DFT results

orthorhombic RhPrSi₂ [No. 63] by r2SCAN meta-GGA -> EFG tensor eigenvalue Vzz for Rh 1.28 ×10²¹ V/m², electric field gradient asymmetry η at the rhodium nucleus 0.31
orthorhombic MnLiRb₂Br₅ [No. 36] by r2SCAN+U+rVV10 -> EFG tensor eigenvalue Vzz for Li 0.095 ×10²¹ V/m², electric field gradient asymmetry η at the lithium nucleus 0.75, magnitude of the Li quadrupole coupling constant 0.092 MHz, position of the highest-frequency peak in the lithium NQR spectrum 0.050 MHz, EFG tensor eigenvalue Vzz for Mn -3.55 ×10²¹ V/m², electric field gradient asymmetry η at the manganese nucleus 0.57
monoclinic IrHg₃K₂O₆ [No. 12] by r2SCAN meta-GGA -> EFG tensor eigenvalue Vzz for K -2.51 ×10²¹ V/m², electric field gradient asymmetry η at the potassium nucleus 0.45, magnitude of the K quadrupole coupling constant 3.67 MHz, position of the highest-frequency peak in the potassium NQR spectrum 1.89 MHz
tetragonal ordered TiNiCuIn₀.₅Al₀.₅ [No. 115] by r2SCAN meta-GGA -> EFG tensor eigenvalue Vzz for Al 0.31 ×10²¹ V/m², electric field gradient asymmetry η at the aluminum nucleus 0.00, magnitude of the Al quadrupole coupling constant 1.11 MHz, position of the highest-frequency peak in the aluminum NQR spectrum 0.334 MHz
monoclinic SnZn₃K₂P₄ [No. 8] by r2SCAN meta-GGA -> EFG tensor eigenvalue Vzz for Sn -5.88 ×10²¹ V/m², electric field gradient asymmetry η at the tin nucleus 0.06
tetragonal antimony (Sb) [No. 141] by r2SCAN+rVV10 -> EFG tensor eigenvalue Vzz for Sb 1.21 ×10²¹ V/m², electric field gradient asymmetry η at the antimony nucleus 0.00, magnitude of the Sb quadrupole coupling constant 15.9 MHz, position of the highest-frequency peak in the antimony NQR spectrum 4.78 MHz [measured: Sb (R-3m): quadrupole coupling = 71.613 MHz (for Sb, for ¹²¹Sb, at 298 K, by nuclear quadrupole resonance, on a polycrystal), NQR frequency = 21.51 MHz (for Sb, for ¹²¹Sb, at room temperature, by pulsed nuclear quadrupole resonance, on a powder)]
Pr3CoGe2 [Pnma] by r2SCAN meta-GGA -> EFG tensor eigenvalue Vzz for Co 7.33 ×10²¹ V/m², electric field gradient asymmetry η at the cobalt nucleus 0.04, magnitude of the Co quadrupole coupling constant 74.4 MHz, position of the highest-frequency peak in the cobalt NQR spectrum 15.9 MHz
tetragonal InZn₂Pd₂ [No. 127] by r2SCAN meta-GGA -> EFG tensor eigenvalue Vzz for Pd 4.34 ×10²¹ V/m², electric field gradient asymmetry η at the palladium nucleus 0.45, magnitude of the Pd quadrupole coupling constant 69.3 MHz, position of the highest-frequency peak in the palladium NQR spectrum 20.1 MHz, EFG tensor eigenvalue Vzz for Zn 3.09 ×10²¹ V/m², electric field gradient asymmetry η at the zinc nucleus 0.94
monoclinic strontium metavanadate (SrV₂O₆) [No. 12] by r2SCAN meta-GGA -> EFG tensor eigenvalue Vzz for Sr 1.77 ×10²¹ V/m², electric field gradient asymmetry η at the strontium nucleus 0.43, magnitude of the Sr quadrupole coupling constant 13.0 MHz, position of the highest-frequency peak in the strontium NQR spectrum 2.14 MHz, EFG tensor eigenvalue Vzz for V 4.26 ×10²¹ V/m², electric field gradient asymmetry η at the vanadium nucleus 0.20
monoclinic Co₂MgY₂ [No. 15] by r2SCAN meta-GGA -> EFG tensor eigenvalue Vzz for Co -1.75 ×10²¹ V/m², electric field gradient asymmetry η at the cobalt nucleus 0.69, magnitude of the Co quadrupole coupling constant 17.8 MHz, position of the highest-frequency peak in the cobalt NQR spectrum 3.61 MHz
monoclinic Li₆NIBr₂ [No. 12] by r2SCAN meta-GGA -> EFG tensor eigenvalue Vzz for N 0.75 ×10²¹ V/m², electric field gradient asymmetry η at the nitrogen nucleus 0.50, magnitude of the N quadrupole coupling constant 0.372 MHz, position of the highest-frequency peak in the nitrogen NQR spectrum 0.326 MHz, EFG tensor eigenvalue Vzz for I -19.0 ×10²¹ V/m², electric field gradient asymmetry η at the iodine nucleus 0.18
tetragonal NiHfY [No. 129] by r2SCAN meta-GGA -> EFG tensor eigenvalue Vzz for Y -1.90 ×10²¹ V/m², electric field gradient asymmetry η at the yttrium nucleus 0.00, EFG tensor eigenvalue Vzz for Hf 10.1 ×10²¹ V/m², electric field gradient asymmetry η at the hafnium nucleus 0.00, magnitude of the Hf quadrupole coupling constant 820 MHz, position of the highest-frequency peak in the hafnium NQR spectrum 176 MHz
ErRh3Si2 [Imma] by r2SCAN meta-GGA -> EFG tensor eigenvalue Vzz for Si -3.68 ×10²¹ V/m², electric field gradient asymmetry η at the silicon nucleus 0.65
triclinic C₁₀H₁₀CaO₈S₂ [No. 2] by r2SCAN+rVV10 -> EFG tensor eigenvalue Vzz for Ca -1.63 ×10²¹ V/m², electric field gradient asymmetry η at the calcium nucleus 0.88, magnitude of the Ca quadrupole coupling constant 1.60 MHz, position of the highest-frequency peak in the calcium NQR spectrum 0.315 MHz
rhombohedral Pd₆Sr₂BP [No. 166] by r2SCAN meta-GGA -> EFG tensor eigenvalue Vzz for Sr -0.51 ×10²¹ V/m², electric field gradient asymmetry η at the strontium nucleus 0.00, magnitude of the Sr quadrupole coupling constant 3.76 MHz, position of the highest-frequency peak in the strontium NQR spectrum 0.626 MHz, EFG tensor eigenvalue Vzz for B 0.28 ×10²¹ V/m², electric field gradient asymmetry η at the boron nucleus 0.00
monoclinic VCrRbS₃ [No. 11] by r2SCAN meta-GGA -> EFG tensor eigenvalue Vzz for Rb -5.57 ×10²¹ V/m², electric field gradient asymmetry η at the rubidium nucleus 0.64, magnitude of the Rb quadrupole coupling constant 18.0 MHz, position of the highest-frequency peak in the rubidium NQR spectrum 9.59 MHz, EFG tensor eigenvalue Vzz for Cr 2.22 ×10²¹ V/m², electric field gradient asymmetry η at the chromium nucleus 0.71
K2ThI2Br4 [I4/mmm] by r2SCAN+rVV10 -> EFG tensor eigenvalue Vzz for Br -1.94 ×10²¹ V/m², electric field gradient asymmetry η at the bromine nucleus 0.17, magnitude of the Br quadrupole coupling constant 14.5 MHz, position of the highest-frequency peak in the bromine NQR spectrum 7.29 MHz
tetragonal AlZn₃Au₄Ba₂ [No. 115] by r2SCAN meta-GGA -> EFG tensor eigenvalue Vzz for Ba 2.41 ×10²¹ V/m², electric field gradient asymmetry η at the barium nucleus 0.43, magnitude of the Ba quadrupole coupling constant 13.8 MHz, position of the highest-frequency peak in the barium NQR spectrum 7.10 MHz, EFG tensor eigenvalue Vzz for Al 0.11 ×10²¹ V/m², electric field gradient asymmetry η at the aluminum nucleus 0.00
hexagonal Sn₂IrRuMg₄ [No. 187] by r2SCAN meta-GGA -> EFG tensor eigenvalue Vzz for Ru -3.07 ×10²¹ V/m², electric field gradient asymmetry η at the ruthenium nucleus 0.00, magnitude of the Ru quadrupole coupling constant 34.1 MHz, position of the highest-frequency peak in the ruthenium NQR spectrum 10.2 MHz
tetragonal Au₃RhMg₄ [No. 123] by r2SCAN meta-GGA -> EFG tensor eigenvalue Vzz for Rh 2.87 ×10²¹ V/m², electric field gradient asymmetry η at the rhodium nucleus 0.00
orthorhombic AlPt₂La [No. 62] by r2SCAN meta-GGA -> EFG tensor eigenvalue Vzz for La -3.18 ×10²¹ V/m², electric field gradient asymmetry η at the lanthanum nucleus 0.39, magnitude of the La quadrupole coupling constant 15.8 MHz, position of the highest-frequency peak in the lanthanum NQR spectrum 3.34 MHz, EFG tensor eigenvalue Vzz for Al 1.46 ×10²¹ V/m², electric field gradient asymmetry η at the aluminum nucleus 0.63
hexagonal CuNi₃Y₂ [No. 194] by r2SCAN meta-GGA -> EFG tensor eigenvalue Vzz for Y 0.28 ×10²¹ V/m², electric field gradient asymmetry η at the yttrium nucleus 0.00, EFG tensor eigenvalue Vzz for Ni -2.68 ×10²¹ V/m², electric field gradient asymmetry η at the nickel nucleus 0.19, magnitude of the Ni quadrupole coupling constant 10.5 MHz, position of the highest-frequency peak in the nickel NQR spectrum 5.27 MHz
orthorhombic CoCu₂YBa₂O₇ [No. 47] by r2SCAN+U -> EFG tensor eigenvalue Vzz for Cu -8.06 ×10²¹ V/m², electric field gradient asymmetry η at the copper nucleus 0.02, magnitude of the Cu quadrupole coupling constant 42.9 MHz, position of the highest-frequency peak in the copper NQR spectrum 21.4 MHz, EFG tensor eigenvalue Vzz for Co -11.9 ×10²¹ V/m², electric field gradient asymmetry η at the cobalt nucleus 0.64
monoclinic TlSbO₂ [No. 15] by r2SCAN+rVV10 -> EFG tensor eigenvalue Vzz for O 6.53 ×10²¹ V/m², electric field gradient asymmetry η at the oxygen nucleus 0.69, magnitude of the O quadrupole coupling constant 4.04 MHz, position of the highest-frequency peak in the oxygen NQR spectrum 1.12 MHz